Calculations on a neutral vacancy on the Pt sublattice in Ba2Pt6GaGe (space group R-3m) (30-atom cell, from the pure elements) with MACE-MPA-0 (machine-learned potential) yield an E_form of 0.9 eV. Calculations on BaBi2O4 (space group C2/m) with MS0 (remark: doubtful) yield a hole effective mass m_h* harmonically averaged over directions of 1.443 m0. Calculations on a neutral vacancy on the O sublattice (next to 3 Si) in ZrSi3O8 (space group Cmmm) (24-atom cell, from the pure elements) with PBEsol yield an E_form of 6.1 eV. Calculations on a (100) slab of YScSi (space group I4/mmm) (8.3 Å film) with rMS-RPBEl yield a DOS within ~0.2 eV of E_F of 1.294 states/eV per atom. With HSEsol, we obtain for a (100) slab of LaAgCu (space group C2/m) (8.1 Å film) an E_vac − E_F of 2.6 eV. Calculations on Y3Co2Ni (space group P4/mmm) with HSE12s yield a magnetization M of 0.3 Bohr magnetons per atom. With r2SCAN+SOC, we obtain for Hf substituting for W in WAlO4 (space group C2/m) (1 in 8) a ΔE_sub of -3.6 eV. With PBEsol, we obtain for a (10-11) thin film of Na2Li2PbSb2 (about 8 Å thick (on the ordered crystal's own axes)) a cell length a of 4.920 Å, a b-axis lattice constant of 17.11 Å, an average nearest-neighbor distance of 2.853 Å and a thickness excluding van der Waals radii of 6.422 Å. Calculations on a neutral vacancy on the vanadium sublattice (site 1 of 8) in V2IrCoSi2 (space group Pm) (48-atom cell) with N12 yield a net spin magnetic moment per cell of 1 μ_B and a largest on-site spin moment of 0.289 μ_B. Calculations on Pb substituting for Tl in Tl2PdCl3Br (space group Amm2) (1 in 8) with AM05 (remark: doubtful: it includes the strain energy of another functional's geometry) yield a ΔE_sub of 0.3 eV. With r2SCAN, we obtain for HfZrPd2Ge2 (space group Cm) a DOS within ~0.4 eV of E_F of 0.246 states/eV per atom and a ZrPdGe–HfPdGe mixing energy (P63mc endmembers as reference) of -0.891 meV per atom. Experimentally, La3Cu3Sb4 (I-43d) has a = 9.83 Å. With r2SCAN, we obtain for La3Cu3Sb4 (space group I-43d) a cell length a of 9.888 Å. Calculations on TiTaRu6 (space group P4/mmm) with N12 yield a DOS within ~0.4 eV of E_F of 1.198 states/eV per atom. With LDA, we obtain for LiMnSb (space group P4/nmm) a theoretical largest spacing between adjacent energy levels near the Fermi level of 0.516 eV and a theoretical ε(lowest unoccupied) − ε(highest occupied) of 0.516 eV. Calculations on a neutral vacancy on the O sublattice (site 6 of 6) in Cd3InAlO6 (space group R3m) (33-atom cell) with r2SCAN yield an average outward movement of the atoms coordinating the defect site of -0.098 Å and a maximum host-atom displacement of 0.419 Å. Calculations on Cl substituting for B in CrB-type NbB (space group Cmcm) (1 in 14) with r2SCAN+rVV10 yield a ΔE_sub of 5.2 eV. Calculations on vanadium substituting for Mo in TaWMo2Se8 (space group Imm2) (1 in 4) with r2SCAN+D3(BJ) (remark: doubtful: the cells may differ in a second way, such as a distortion that only some of them made, so their differences needn't come from the stated change) yield a DOS within ~0.4 eV of E_F of 0.387 states/eV per atom. With TASK, we obtain for a (11-20) slab of CaAlSiH (space group P3m1) (6.2 Å film) a valence band maximum below the vacuum level of 4.3 eV. With r2SCAN-L, we obtain for Na3BrI2 (space group I4/mmm) an electron effective mass m* of 0.32 m0. Calculations on the (001) surface of β-PbO2 (space group P42/mnm) (8.5 Å film) with r2SCAN yield a theoretical lowest direct bandgap of 0.177 eV. With OFR2, we obtain for ZrVSe4 (space group P21) (remark: doubtful: it includes the strain energy of another functional's geometry) a formation energy per atom of -0.9 eV atom⁻¹. With r2SCAN+D4, we obtain for Si substituting for C in KC (space group I41/acd) (1 in 16) a theoretical largest spacing between adjacent energy levels near the Fermi level of 2.376 eV and a theoretical ε(lowest unoccupied) − ε(highest occupied) of 2.376 eV. Calculations on a neutral La interstitial in Ba4La3YTe8 (space group R-3m) (32-atom cell, from the pure elements) with vdW-DF3-opt1 (remark: doubtful: it includes the strain energy of another functional's geometry) yield an E_form of 2.4 eV. With PBEsol, we obtain for a (110) slab of ScTe (space group P4/nmm) (5.6 Å film) a surface energy γ of 0.4 J m⁻².